## YNi6Ge6 (P6/mmm)
r2SCAN results
electronic DOS in a window of about ±0.4 eV centered on the Fermi energy: 0.501 states/eV per atom

## Sr3ScCrO6 (R-3c)
HSE06 results
remark: not the ground state
unit-cell edge length a: 9.687 Å
cell parameter along the c axis: 10.90 Å

## NbVO₅ (Pnma), Cd_{V}, 1 in 4
r2SCAN0 results
calculated energy separation between the highest filled and lowest empty states: 2.650 eV
cell spin magnetic moment: 3 Bohr magnetons
maximum spin magnetic moment on a single atom: 1.149 Bohr magnetons

## Ca3HfPd4 (P4/mmm), Ti substituting for Hf, 1 in 4
PBEsol results
electronic DOS in a window of about ±0.4 eV centered on the Fermi energy: 0.527 states/eV per atom

## rock-salt SnSe (Fm-3m), W substituting for Sn, 1 in 16
PBEsol results
remark: doubtful: the moment doesn't fit the electron count, so bands are partly filled on this k-mesh
cell spin magnetic moment: 2.445 Bohr magnetons
maximum spin magnetic moment on a single atom: 1.576 Bohr magnetons

## V₈N (P4₂/mnm)
HISS results
calculated electronic band gap: 0.00 eV

## RuCuAl4 (P4/nbm), (101) surface, 11.7 Å film
rev-vdW-DF2 results
remark: doubtful: it includes the strain energy of another functional's geometry
E_surf: 1.49 J/m2

## beta-Mn-type Mo₃Al₂C, Co_{Mo}, 1 in 12
r2SCAN results
unit-cell edge length a: 6.817 Å
⟨d⟩ from the doped site to its 2 NNs: 1.985 Å
ΔV_atom/V_atom: -1.592 %

## alpha-As₂Te₃ (C2/m), Sc_{Te} (site 1 of 3), 1 in 18
r2SCAN+rVV10 results
substitution energy: -0.76 eV

## CrZrCN (R3m)
PBEsol results
remark: not the ground state; without LO-TO splitting
top zone-centre optical mode: 635 cm-1

## Sc₂Pd₂Ge₃ (Cmcm)
PBEsol results
elastic Debye temperature θD: 361.1 K

## Si6C (R3m)
v2-sregTM results
electronic DOS in a window of about ±0.4 eV centered on the Fermi energy: 0.086 states/eV per atom

## Pt7Cu4 (P-1)
PET-OMAD-S (machine-learned potential) results
bulk modulus: 218 GPa

## MgCd₃SeTe₃ (Pmm2), neutral V_{Te} (site 1 of 3), 32-atom cell, from the pure elements
r2SCAN results
E_f: 2.88 eV

## In₂B₂As₃Sb (Cm)
MACE-MPA-0 (machine-learned potential) results
remark: doubtful: it relaxed to a cell whose proportions differ from the given one's by over 8%
E_form: 0.18 eV/atom

## Co₅Ge₃ (Cmmm), neutral Co_{Ge} (10-fold site), 32-atom cell
r2SCAN results
electronic DOS in a window of about ±0.4 eV centered on the Fermi energy: 0.654 states/eV per atom
spin polarization near the Fermi level: -19.09 %
cell spin magnetic moment: 13.15 Bohr magnetons
maximum spin magnetic moment on a single atom: 2.006 Bohr magnetons

## RhInBi (F4̄3m)
LDA results
electronic DOS in a window of about ±0.4 eV centered on the Fermi energy: 0.459 states/eV per atom

## RuCo2Ni (P4/mmm)
SevenNet-l3i5 (machine-learned potential) results
Voigt–Reuss–Hill shear modulus: 110.2 GPa
Young's modulus (Voigt–Reuss–Hill average): 291.4 GPa
elastic constant C11: 342.2 GPa
elastic constant C12: 230.4 GPa
elastic constant C13: 230.6 GPa
elastic constant C33: 388.9 GPa

## InGa₂AlO₆ (C2/c), (100) surface plane, 9.3 Å film
SevenNet-0 (machine-learned potential) results
E_surf: 0.88 J/m2

## HfFe₅ (F4̄3m), neutral Cᵢ, 24-atom cell, Fe-rich
HSE06 results
remark: doubtful: it includes the strain energy of another functional's geometry
E_f: 1.33 eV

## H₂P₂ZrO₆ (P3̄), 2D sheet, 2 layers
HSE06+D3 results
calculated lowest direct band-gap energy E_dir: 6.259 eV
directionally averaged hole effective mass (harmonic mean): 1.489 m_e

## Ga₃AlAs₂Sb₂ (Pm), Zn_{Ga} (site 3 of 3), 1 in 12
SCAN+rVV10 results
remark: doubtful: it includes the strain energy of another functional's geometry
substitution energy: 0.41 eV

## MnGa2S3Te (P1)
SOGGA results
maximum spin magnetic moment on a single atom: 4.213 Bohr magnetons

## Ti2VC (P63/mmc)
r2SCAN results
unit-cell edge length a: 2.957 Å
cell parameter along the c axis: 14.03 Å

## LuSb₂O₄Cl (P4/mmm), neutral V_{Cl}, 32-atom cell, from the pure elements
MACE-MPA-0 (machine-learned potential) results
E_f: 2.49 eV

## Mg₆Pd₅Sn (Immm), (001) surface plane, 13.3 Å film
PBEsol results
remark: doubtful
electronic DOS in a window of about ±0.2 eV centered on the Fermi energy: 0.364 states/eV per atom

## Ca₆TaO₈ (I4/mmm), N_{O} (6-fold site), 1 in 16
HSE06 results
electronic DOS in a window of about ±0.4 eV centered on the Fermi energy: 0.240 states/eV per atom

## La2Ru2Cd (Immm)
BEEF-vdW results
electronic DOS in a window of about ±0.4 eV centered on the Fermi energy: 0.881 states/eV per atom

## Pd₃Au₅ (Cmmm)
PBEsol results
calculated electronic band gap: 0.00 eV

## Ti₆WO₁₂ (R3̄), (112̄0) surface plane, 9.0 Å film
r2SCAN results
maximum spin magnetic moment on a single atom: 0.659 Bohr magnetons

## zircon (ZrSiO₄), Au_{Zr}, 1 in 6
LDA results
calculated largest energy gap near the Fermi level: 3.219 eV
calculated energy separation between the highest filled and lowest empty states: 0.000 eV
measured: undoped ZrSiO4 (I41/amd): band gap = 7.1 eV (estimate from synchrotron-excited luminescence spectra)

## CaPd₆Sn₆ (C2/m)
HSE06 results
electronic DOS in a window of about ±0.4 eV centered on the Fermi energy: 0.333 states/eV per atom